1. Na2CsNbO4 (sodium cesium niobium oxide) (I-42m, #121), (001) biaxial strain, ε = -1%: GGA-PBEsol theoretical E_gap 3.9 eV
2. Ba2RuGaO6 (barium ruthenium gallium oxide) (Fm-3m, #225): HSE (remark: not the ground state) theoretical E_gap 2.1 eV
3. body-centered cubic molybdenum, under biaxial strain of +1.6% in the (110) plane, other dimensions fixed: WC theoretical E_gap 0.0 eV [experimental value: unstrained Mo (Im-3m): band gap 0 eV (a metal, no gap)]
4. GeSiC2 (R3m, #160), under 5 GPa pressure: HSE12s theoretical E_gap 1.0 eV
5. intermetallic WMnNiAl (F-43m, #216): PBEsol+DMFT theoretical E_gap 0.0 eV
6. In2IClBr4 (P1, #1): HSE06+D3 theoretical E_gap 3.5 eV
7. antiperovskite lithium oxide bromide: HSE06@PBE theoretical E_gap 6.0 eV
8. NaLi2P (R3m): M11 theoretical E_gap 5.1 eV